| Compound | Space group | Case | Theory | Remark | ΔH$_f$ [eV atom⁻¹] | measured |
|---|---|---|---|---|---|---|
| LuAl3O6 | R3 | - | PBE | - | -3.0 | - |
| V$_3$NaK$_2$F$_{12}$ | R-3m | - | PBE+U | - | -3.2 | - |
| NbTaAs$_2$ | Imm2 | - | optB88-vdW | - | -0.5 | - |
| Ga$_5$Ca | P-6m2 | - | LDA | - | 0.0 | - |
| SrFe2P4O14 | P-1 | spins ferromagnetic | SCAN | doubtful: it includes the strain energy of another functional's geometry | -2.5 | - |
| cubic PbTiO3 | Pm-3m | started as Pm-3m | rVV10 | doubtful: it includes the strain energy of another functional's geometry | -2.5 | PbTiO3 (P4mm): formation enthalpy = -1191 kJ/mol (single crystal, 298 K, Knudsen effusion mass spectrometry with DSC heat capacities) |
| TiSiO4 | P-3m1 | - | SevenNet-l3i5 (machine-learned potential) | - | -2.8 | - |
| AlBAs2 | Pmma | - | rev-vdW-DF2 | - | 0.4 | - |
| LiSbS$_3$ | R3c | - | PET-MAD-S 1.6 (machine-learned potential) | - | -0.5 | - |
| NiSi (nickel monosilicide) | P6$_3$/mmc | starting from the NiAs-type structure | PET-OMat-S (machine-learned potential) | - | -0.4 | NiSi (Pnma): formation enthalpy = -20.5 kcal/mol, or -0.444 eV/atom (298 K, listed as formation energy) |
| Ga$_3$PAsSb | Imm2 | - | PBEsol | - | -0.2 | - |
| Ni$_2$W | I4/mmm | - | PBEsol | doubtful: it includes the strain energy of another functional's geometry | 0.0 | - |
| CrTa$_3$Hf$_2$C$_6$ | Cm | - | MACE-MPA-0 (machine-learned potential) | - | -0.6 | - |
| SnSi$_2$Ge$_3$ | Cc | - | MACE-MPA-0 (machine-learned potential) | - | 0.1 | - |
| HfCo3 | R-3m | - | LDA | doubtful: it includes the strain energy of another functional's geometry | -0.2 | - |
| FeHgBa$_2$S$_4$ | P4/mmm | - | SevenNet-l3i5 (machine-learned potential) | - | -1.1 | - |
| Sn$_2$CuCoTi$_2$ | P3m1 | - | PET-OMat-S (machine-learned potential) | - | -0.3 | - |
| rock-salt scandium mononitride | - | - | PBE | - | -1.9 | formation enthalpy = -75 kcal/mol (298 K) |
| CSiO$_4$ | P321 | - | MS2 | doubtful: it includes the strain energy of another functional's geometry | -1.5 | - |
| HfAl$_2$PbO$_6$ | I-42m | - | SevenNet-l3i5 (machine-learned potential) | - | -2.6 | - |
| ScGa2AlN4 | Pm | - | LDA | doubtful: it includes the strain energy of another functional's geometry | -1.3 | - |
| BAlAsSb | R3m | - | LDA | - | 0.3 | - |
| Sc3InN4 | Pm-3m | - | PBEsol | - | -1.5 | - |
| Na$_4$SnO$_4$ (sodium orthostannate) | P-1 | - | PBE | - | -1.6 | - |